formula, symmetry, system, theory, computed electronic band gap [eV], observed
Ta₂O₃Cl₃, "P4/mmm, No. 123", start: HSE06, GW (G₀W₀@HSE06), 2.95, -
Cs₂NiAs₂, "Pnma, No. 62", -, HSE06 hybrid DFT, 1.77, -
SrAgSb, "P-6m2, No. 187", -, HSE06 hybrid DFT, 0.00, -
Li₂YScO₄, "P2/c, No. 13", -, HSE06 hybrid DFT, 6.05, -
KAg₃HfSe₄, "P-43m, No. 215", -, HSE06 hybrid DFT, 2.09, -
ZrOsSi, "Ima2, No. 46", -, GGA-PBE, 0.00, "ZrOsSi (Pnma): band gap = 0 eV (a metal, no gap)"
MgMn2Te3, P4/nmm, -, HSE06 hybrid DFT, 2.41, -
Cs2Se, Pbca, start: r²SCAN, GW (G₀W₀@r2SCAN), 3.47, -
FrCsSe2, Imm2, -, HSE06 hybrid DFT, 2.15, -
CsSeO₃, "P2₁/m, No. 11", -, HSE06 hybrid DFT, 5.13, -
BaBeSiO₄, "P6₃, No. 173", -, G0W0 with spin-orbit coupling, 7.56, -
Mn₂FeRh₃Si₂, "R3m, No. 160", -, r2SCAN meta-GGA, 0.00, -
NiPt₃, "P4/mmm, No. 123", -, GGA-PBEsol, 0.00, -
Ba₂CaPoO₆, "C2/m, No. 12", -, an optimally tuned hybrid with spin-orbit coupling, 4.16, -
RhSCl, "P-3m1, No. 164", -, HSE06 hybrid DFT, 1.55, -
IrAsTe₂Cl, "P2₁, No. 4", -, r2SCAN+D4, 0.62, -
Tl3Ag(SeO3)2, P-3m1, -, HSE06 hybrid DFT, 3.89, -
RhSiTe₃, "R-3, No. 148", -, r2SCAN+rVV10, 0.52, -
BaMgO₂, "P3₁21, No. 152", -, HSE06 hybrid DFT, 4.75, -
Zr₆FeSb₂, "P-62m, No. 189", -, r2SCAN meta-GGA, 0.00, -
Na₂Li₃AuSb₂, "P6₃/mmc, No. 194", -, HSE06 hybrid DFT, 0.58, -
KTlSe2, R-3m, -, HSE06 hybrid DFT, 0.87, -
Lu₂Ni₁₇, "R-3m, No. 166", -, r2SCAN meta-GGA, 0.00, -
Na₃Cu₂OsO₆, "C2/m, No. 12", -, r2SCAN meta-GGA, 0.73, -
monoclinic La₂NiMnO₆, -, -, HSE06 hybrid DFT, 2.92, band gap = 1.4 eV
NaSrFe2O6, Fm-3m, -, r2SCAN meta-GGA, 0.00, -
LiNbN2, Pmma, -, r2SCAN meta-GGA, 1.45, -
Ag₂RaSnS₄, "I-42m, No. 121", -, HSE06 hybrid DFT, 1.31, -
CaGeO3, R-3, -, HSE06 hybrid DFT, 5.82, -
Mg₂CdSb₂, "P3m1, No. 156", -, r2SCAN+rVV10, 0.13, -
CaWN₂, "P6₃/mmc, No. 194", -, HSE06 hybrid DFT, 0.67, -
Ca₃CoRhO₆, "C2/c, No. 15", -, r2SCAN+U, 0.34, -